Ga2PSb (I-42d), (110) surface, 16.3 Å film
functional: HISS
remark: doubtful: it includes the strain energy of another functional's geometry
surface energy: 0.74 J/m²

BaAuGe (P213), Al_Ge defect, 1 in 8
functional: r²SCAN
energy of substitution: 0.11 eV

Sc6As2PSb3 (C2/m)
functional: HSEsol+SOC
DOS near EF (about ±0.4 eV): 0.141 states/eV per atom
excess enthalpy over a mechanical mixture of R-3m Sc2AsSb and R-3m Sc2PSb: 1.666 meV/atom

Hf4FeSi (P4/mcc), (101) surface plane, 6.1 Å film
functional: r2SCAN+rVV10
computed energy band gap: 0.00 eV

HfZr4Se7Te3 (P3m1), neutral V_Se defect (site 2 of 7), 45-atom cell, from the pure elements
functional: r2SCAN+D3(BJ)+SOC
remark: doubtful: it includes the strain energy of another functional's geometry
formation enthalpy: 4.11 eV

Y2PdGe (Amm2)
functional: PBEsol
computed energy band gap: 0.00 eV

Y6CoI10 (P-1)
functional: r²SCAN
maximum spin magnetic moment on a single atom: 0.485 Bohr magnetons

La2Pt6PdB (R-3m), Ba_La defect, 1 in 8
functional: r2SCAN+SOC
remark: doubtful: it includes the strain energy of another functional's geometry
energy of substitution: 1.36 eV

Sb6Se4Te5 (C2/m), sheet, 1 layer
functional: HSE06+D3(BJ)
EA: 4.50 eV

PtZn3 (I4/mmm)
functional: PBEsol
average volume per atom: 13.7 Å³ per atom

NiAuZn3 (P21/m), (010) surface plane, 5.5 Å film
functional: PBEsol
surface energy: 1.47 J/m²

MoO2, (110) film, about 10 Å thick
functional: PBEsol
lattice parameter along the a axis: 2.692 Å
b: 6.936 Å
nearest-neighbor distance averaged over all atoms: 1.935 Å
vertical height h between the lowest and highest atoms: 9.876 Å

CePdSb2 (P4/nmm), neutral V_Sb defect (4-fold site), 32-atom cell, from the pure elements
functional: rev-vdW-DF2
remark: doubtful: it includes the strain energy of another functional's geometry
formation enthalpy: 2.30 eV

NbMoS4, Al_Mo defect in a sheet, under +4% of biaxial strain in its plane, 16.7% Al
functional: optB86b-vdW
E_vac − EF: 6.23 eV

CeSb (Fm-3m)
functional: PBEsol
computed energy band gap: 0.00 eV
measured: band gap = 0 eV (a metal, no gap)

TiNiCuAl (F-43m), (110) surface plane, 4.2 Å film
functional: PBEsol
DOS near EF (about ±0.2 eV): 0.751 states/eV per atom

Ca2AlF8 (C2/m), (100) surface plane, 8.8 Å film
functional: WC
remark: doubtful: it includes the strain energy of another functional's geometry
surface energy: 0.54 J/m²

Cs2K2CdP2 (R-3m)
functional: LDA
remark: doubtful: it includes the strain energy of another functional's geometry
formation enthalpy: -0.33 eV/atom

HfZr3V3N7 (R3m)
functional: r²SCAN
lattice parameter along the a axis: 3.145 Å
c: 51.90 Å

Sc4SeS3 (Pm-3m), Hf_Sc defect (next to 6 S), 1 in 16
functional: PET-OMat-S (machine-learned potential)
energy of substitution: 1.43 eV

wurtzite GaN
functional: HISS
computed largest spacing between adjacent energy levels near the Fermi level: 4.229 eV
computed gap between the highest occupied and lowest unoccupied levels: 4.229 eV
measured: band gap = 3.4 eV (wurtzite, optical)

Hf3RhCo2Al3 (P-62m), (10-10) surface plane, 11.9 Å film
functional: HSE06
computed energy band gap: 0.00 eV

D024 TiPd3 (P63/mmc), Mn_Pd defect (site 2 of 2), 1 in 36
functional: r²SCAN
lattice parameter along the a axis: 5.513 Å
c: 9.003 Å
⟨dNN⟩ (dopant site, 12-fold coordination): 2.759 Å
volume change per atom: 0.188 %

wurtsalt ZnZrN2
functional: evGW@r2SCAN
computed largest spacing between adjacent energy levels near the Fermi level: 3.024 eV
computed gap between the highest occupied and lowest unoccupied levels: 3.024 eV